| Crystal | Space group | System | Theory | Remark | Result | experiment |
|---|---|---|---|---|---|---|
| SnSSe | - | atomically thin sheet | DFT-PBE | doubtful | ionization energy 6.1 eV | - |
| tetragonal silver gallium ditelluride | I-42d | - | DFT-PBEsol | doubtful: the gap is so narrow that the bands may be inverted | mean electron mass 0.03 m_e | - |
| trigonal GeBiSb3Te7 | P3m1 | - | PET-OMAD-S (machine-learned potential) | doubtful: it includes the strain energy of another functional's geometry | energy of formation -0.1 eV/atom | - |
| PX-phase lead titanium oxide | - | +1.2% equibiaxial strain in (001) | DFT (r2SCAN) | - | volume 15 Å³/atom | unstrained PbTiO3 (I4/m): volume 14.65 Å³/atom (293 K, diffraction) |
| tetragonal Cs2SiCl2F4 | I4/mmm | +0.5% equibiaxial strain in (110) | vdW-DF-C09 | - | volume 20 Å³/atom | - |
| rhombohedral CdZn3S2Se2 | R3m | -1.2% equibiaxial strain in (11-20) | DFT-PBEsol | - | volume 22 Å³/atom | - |
| Zn4SSe2Te | P3m1 | +1.6% biaxial strain in the (0001) plane | HSE06@PBE | - | calculated smallest direct gap 1.240 eV | - |
| cubic tricobalt tetraoxide | - | +1.5% equibiaxial strain in (001) | CHGNet 0.3.0 (machine-learned potential) | - | lowest optical phonon at the zone centre (negative if imaginary) 126.2 cm⁻¹ | - |
| orthorhombic intermetallic CaZrRh2In10 | Pmmm | - | DFT (r2SCAN) | - | density of states within about 0.4 eV of the Fermi level 0.373 states/eV per atom | - |
| monoclinic zinc zirconium titanium oxide (Zn2ZrTiO6) | C2/m | +2% equibiaxial strain in (001) | DFT (r2SCAN) | - | volume 13 Å³/atom | - |
| CdSn3S3Te | Pmm2 | - | DFT-PBEsol | - | lattice constant a 4.088 Å; lattice constant b 5.922 Å; lattice constant c 8.159 Å; density 5.821 g/cm³; mean distance to the nearest neighbour 2.788 Å | - |
| cubic titanium(IV) carbide | - | -0.75% equibiaxial strain in (001) | DFT-PBEsol | - | density 5.079 g/cm³; mean distance to the nearest neighbour 2.131 Å; shortest distance from C to its first shell of neighbours 2.131 Å; longest distance from C to its first shell of neighbours 2.155 Å; strain normal to the (001) plane 0.358 % | unstrained TiC (cubic, Fm-3m): density 4.93 g/cm³ (293 K) |
| trigonal NbPI | P3m1 | - | DFT-PBE | - | density of states within about 0.2 eV of the Fermi level 0.992 states/eV per atom; mean Fermi velocity 3.009 10⁵ m/s | - |
| CsCuSnN2 | P-4m2 | - | PET-MAD-S 1.6 (machine-learned potential) | without LO-TO splitting | top optical phonon 416 cm-1 | - |
| Na4CuPdF8 | P-1 | -1.2% biaxial strain in the (001) plane | DFT-PBEsol | - | net moment 0.1 μB/atom | - |
| tetragonal barium zirconium tin oxide (Ba2ZrSnO6) | P4/mmm | -1.2% equibiaxial strain in (001) | MACE-MPA-0 (machine-learned potential) | - | energy relative to the unstrained cell 4.069 meV/atom; mean in-plane stress, positive in tension -3.706 GPa | - |
| Hf4SeS3Te4 | - | atomically thin sheet, strained +2% along both in-plane axes | DFT-PBEsol | - | mean distance to the nearest neighbour 2.659 Å; height between the outermost atoms 3.330 Å; shortest distance from Hf to its first shell of neighbours 2.527 Å; longest distance from Hf to its first shell of neighbours 2.891 Å | - |
| trigonal sodium lithium mercury telluride (NaLiHg2Te2) | P-3m1 | - | DFT-PBE | - | density 6.733 g/cm³; mean distance to the nearest neighbour 3.144 Å; lattice constant a 5.171 Å; lattice constant c 7.310 Å; mean distance from the Hg site to its 3 nearest neighbours 3.019 Å | - |
| Zn2SSe | P3m1 | - | PBEsol+U | - | volume 20 Å³/atom | - |
| trigonal GaAlAsSb | P3m1 | - | DFT-PBEsol | without LO-TO splitting | top optical phonon 324 cm-1 | - |
| CuAu-ordered GaAlN2 | P-4m2 | uniaxially strained by -1.5% along [001] | DFT (LDA) | doubtful | uniaxial stress, positive in tension -2.642 GPa | - |
| cubic potassium chromium hydride (KCrH3) | Pm-3m | - | LDA (VWN) | - | calculated band gap 0.0 eV | - |
| Sn3SiGe4 | P3m1 | - | DFT-PBE | - | lattice constant a 4.255 Å; lattice constant c 14.20 Å; density 5.033 g/cm³; mean distance to the nearest neighbour 2.583 Å; shortest distance from Sn to its first shell of neighbours 2.640 Å; longest distance from Sn to its first shell of neighbours 2.772 Å | - |
| tetragonal lithium copper indium telluride (LiCuIn2Te4) | I-4 | +2% equibiaxial strain in (001) | DFT-PBEsol | - | mean electron mass 0.08 m_e | - |
| cubic hafnium oxysulfide | P2_13 | - | optB88-vdW | - | volume 15 Å³/atom | - |
| MgSnO3 | R-3 | R-3 order with 62% unlike pairs | MACE-MPA-0 (machine-learned potential) | - | energy of formation -2.1 eV/atom | - |
| monoclinic CGeSi10 | Cm | - | MACE-MPA-0 (machine-learned potential) | - | elastic Debye temperature 500.9 K | - |
| trigonal Al3P2As | P3m1 | uniaxially strained by +1.5% along [0001] | GFN1-xTB (tight binding) | - | volume 22 Å³/atom | - |
| trigonal Ga2AlB3N6 | P3m1 | - | rev-vdW-DF2 | - | volume 10 Å³/atom | - |
| Heusler MnFe2Si | - | - | DFT-PBEsol | - | volume 11 Å³/atom | volume 10.92 Å³/atom (diffraction) |
| WVN2 | Pmm2 | - | SevenNet-l3i5 (machine-learned potential) | - | energy of formation -0.6 eV/atom | - |
| monoclinic Y2GeSiO7 | Pm | -1% equibiaxial strain in (001) | HSE06@PBE | - | calculated smallest direct gap 6.029 eV | - |